First-principles data

* cubic Au$_2$NiSn [F-43m, no. 216]: MACE-MPA-0 (machine-learned potential) (remark: without LO-TO splitting) maximum zone-center phonon frequency (no LO-TO splitting) 129 cm⁻¹
* rhombohedral Sn$_3$Ge$_3$N$_8$ [R3, no. 146]: SevenNet-l3i5 (machine-learned potential) (remark: without LO-TO splitting) maximum zone-center phonon frequency (no LO-TO splitting) 757 cm⁻¹
* breithauptite (NiSb): MACE-MPA-0 (machine-learned potential) (remark: without LO-TO splitting) maximum zone-center phonon frequency (no LO-TO splitting) 245 cm⁻¹
* CuFeMnO4 [Imma]: PET-OMat-S (machine-learned potential) (remark: doubtful: it relaxed to a cell whose proportions differ from the given one's by over 8%; without LO-TO splitting) maximum zone-center phonon frequency (no LO-TO splitting) 567 cm⁻¹
* tetragonal K$_2$NiCl$_4$ [P4/mmm, no. 123]: PBEsol (remark: without LO-TO splitting) maximum zone-center phonon frequency (no LO-TO splitting) 371 cm⁻¹
* tetragonal WO$_2$Se [P4/mmm, no. 123]: PBE (remark: without LO-TO splitting) maximum zone-center phonon frequency (no LO-TO splitting) 589 cm⁻¹
* MnFeGa2 [P4/mmm]: PET-OMat-S (machine-learned potential) (remark: without LO-TO splitting) maximum zone-center phonon frequency (no LO-TO splitting) 258 cm⁻¹
* trigonal CdHgZn$_2$S$_4$ [P3m1, no. 156], under 4 GPa pressure: PBE (remark: without LO-TO splitting) maximum zone-center phonon frequency (no LO-TO splitting) 346 cm⁻¹
* trigonal PbSiP$_2$ [P3m1, no. 156], under 2 GPa pressure: CHGNet 0.3.0+D3(BJ) (machine-learned potential) (remark: doubtful: it relaxed to a cell whose proportions differ from the given one's by over 8%; without LO-TO splitting) maximum zone-center phonon frequency (no LO-TO splitting) 435 cm⁻¹
* monoclinic NaAgO$_2$ [C2/m, no. 12]: PET-OMat-S (machine-learned potential) (remark: without LO-TO splitting) maximum zone-center phonon frequency (no LO-TO splitting) 554 cm⁻¹
* orthorhombic Na$_2$La$_2$Sb$_2$O [Imm2, no. 44]: MACE-MPA-0 (machine-learned potential) (remark: without LO-TO splitting) maximum zone-center phonon frequency (no LO-TO splitting) 312 cm⁻¹
* cubic Ru$_2$FeBi [Fm-3m, no. 225]: SevenNet-l3i5 (machine-learned potential) (remark: without LO-TO splitting) maximum zone-center phonon frequency (no LO-TO splitting) 148 cm⁻¹
* beta-GaS [P6$_3$/mmc, no. 194]: PBE+D3(BJ) (remark: without LO-TO splitting) maximum zone-center phonon frequency (no LO-TO splitting) 369 cm⁻¹ [lab value: highest zone-centre phonon 359 cm⁻¹ (layered hexagonal, Raman spectroscopy)]
* Ga3Al2P2Sb3 [Imm2]: PET-MAD-S 1.6 (machine-learned potential) (remark: without LO-TO splitting) maximum zone-center phonon frequency (no LO-TO splitting) 420 cm⁻¹
* ScTaC2 [P63/mmc]: PET-OMat-S (machine-learned potential) (remark: without LO-TO splitting) maximum zone-center phonon frequency (no LO-TO splitting) 617 cm⁻¹
* rocksalt SrS [Fm-3m, no. 225]: WC (remark: without LO-TO splitting) maximum zone-center phonon frequency (no LO-TO splitting) 193 cm⁻¹ [lab value: zone-centre TO phonon 194 cm⁻¹ (NaCl type)]